At the HSE06 level, monoclinic K2Rh2SeS3 (space group Cm, monoclinic) shows an atomic volume of 20.8 Å³ per atom.
According to PBEsol, hexagonal TbH3O3 (space group P63/m) has an atomic volume of 8.6 Å³ per atom. In experiments on it, the volume is 8.86 Å³/atom (diffraction).
According to SevenNet-0 (machine-learned potential), monoclinic Li2MgSnSe3S (space group Pc, monoclinic) has an atomic volume of 25.5 Å³ per atom.
At the BEEF-vdW level, trigonal AlSiO3 (space group P-31m, trigonal) shows an atomic volume of 11.0 Å³ per atom.
At the PBEsol level, hexagonal Mg2Rh (space group P-62m, hexagonal) shows an atomic volume of 16.6 Å³ per atom.
At the LDA level, orthorhombic HfTiPd4 (space group Cmmm, orthorhombic) shows an atomic volume of 15.3 Å³ per atom.
According to GFN1-xTB (tight binding), trigonal TiNb3S8 (space group P-3m1, trigonal) (remark: doubtful: it relaxed to a cell whose proportions differ from the given one's by over 8%) has an atomic volume of 15.5 Å³ per atom.
At the r2SCAN level, Cs3Bi3S3Te2Se (space group Cm) shows an atomic volume of 34.8 Å³ per atom.
According to vdW-DF2, In2GaAlP2As2 (space group C2) has an atomic volume of 26.7 Å³ per atom.
According to EAM (force field), Mg4Ni3Cu (space group C2/m) has an atomic volume of 16.9 Å³ per atom.
According to PBEsol, tetragonal Pd2PtAl (space group P4/mmm, tetragonal) has an atomic volume of 14.3 Å³ per atom.
According to MACE-MPA-0 (machine-learned potential), tetragonal Cs2CdGeO4 (space group I-4, tetragonal) has an atomic volume of 20.6 Å³ per atom.
According to r2SCAN+D3(BJ), RhPoAt (space group C2/m) has an atomic volume of 29.7 Å³ per atom.
According to rVV10, triclinic Y2Ga2I5Cl3 (space group P1, triclinic) has an atomic volume of 37.0 Å³ per atom.
At the MS-PBEl level, TiOsRuSi (space group F-43m) shows an atomic volume of 13.4 Å³ per atom.
According to PET-MAD-S 1.6 (machine-learned potential), Ta3Ru3GeSi2 (space group P-62m) has an atomic volume of 14.8 Å³ per atom.